| Compound | Space group | System | Method | Remark | Result | observed |
|---|---|---|---|---|---|---|
| Cd₄SbB₃O₁₀ | No. 8 | -2% biaxial strain in the (010) plane | PBE | - | cell length a 7.873 Å; b 16.48 Å; unit cell dimension c 3.502 Å; mass density 5.675 g/cm^3; average nearest-neighbor distance 1.650 Å; shortest O–X distance (X in the first shell) 1.379 Å | - |
| MoPt₂Si₃ | No. 26 | -0.75% uniaxial strain along [001] | PBE | - | average volume per atom 15 Å^3/atom | unstrained MoPt2Si3 (Pmc21): volume = 14.57 Å³/atom (293 K, diffraction) |
| AuIn₃Sn₄ | No. 12 | - | r2SCAN | - | calculated energy gap 0.0 eV | - |
| BaSrZr₂S₆ | No. 187 | at 1 GPa | PBEsol | - | cell length a 6.662 Å; unit cell dimension c 6.093 Å; mass density 4.253 g/cm^3; average nearest-neighbor distance 2.690 Å; shortest S–X distance (X in the first shell) 2.529 Å; longest center-to-vertex distance in the S coordination polyhedron 2.529 Å | - |
| rhombohedral bismuth | - | - | PET-MAD-S 1.6 (machine-learned potential) | - | average volume per atom 37 Å^3/atom | volume = 35.38 Å³/atom (diffraction) |
| MgSi₂ | No. 166 | - | r2SCAN | - | electronic DOS in a window of about ±0.2 eV centered on the Fermi energy 0.241 states/eV per atom; average Fermi velocity 7.760 10⁵ m/s | - |
| Zr2TiGeO8 | Cm | -3.6% biaxial strain in the (010) plane | SevenNet-0 (machine-learned potential) | - | total energy per atom referenced to zero strain 34.02 meV per atom; ⟨σ∥⟩ (tension positive) -11.76 GPa | - |
| TaWAl₁₀ | No. 149 | -1.2% uniaxial strain along [11-20] | r2SCAN | - | unit cell dimension c 8.919 Å; mass density 5.715 g/cm^3; average nearest-neighbor distance 2.748 Å; shortest Al–X distance (X in the first shell) 2.735 Å; longest center-to-vertex distance in the Al coordination polyhedron 2.869 Å; average lateral strain 0.271 % | - |
| BiOI (bismuth oxyiodide) | - | 2D slab, +3% uniaxial strain along a shortest lattice vector | RPBE | - | ionization energy 6.1 eV | - |
| PdAl2 | Fm-3m | - | PBE | - | ΔHf -0.6 eV atom⁻¹ | - |
| bridgmanite (magnesium metasilicate) | - | +1.5% uniaxial strain along [100] | LDA | - | average volume per atom 8 Å^3/atom | unstrained MgSiO3 (Pnma): volume = 8.12 Å³/atom (diffraction) |
| Gd₄N₂Se₃ | No. 58 | - | PBE+U | - | cell length a 7.006 Å; b 15.23 Å; unit cell dimension c 3.944 Å | - |
| Chevrel-phase NaMo₆Se₈ | - | +3% biaxial strain in the (10-10) plane, other dimensions held | PBEsol | - | electronic DOS in a window of about ±0.4 eV centered on the Fermi energy 0.521 states/eV per atom; total energy per atom referenced to zero strain 12.40 meV per atom; ⟨σ∥⟩ (tension positive) 3.215 GPa | - |
| PtCu₂ | No. 164 | +0.5% biaxial strain in the (0001) plane | PET-MAD-S 1.6 (machine-learned potential) | without LO-TO splitting | highest optical phonon frequency at Γ 242 cm^-1 | - |
| 3R-copper indium oxide | - | - | PET-OMAD-S (machine-learned potential) | - | average volume per atom 14 Å^3/atom | volume = 13.60 Å³/atom (diffraction) |
| Ba₂SrTi₃O₉ | No. 65 | - | rigid-ion Morse (force field) | - | average volume per atom 13 Å^3/atom | - |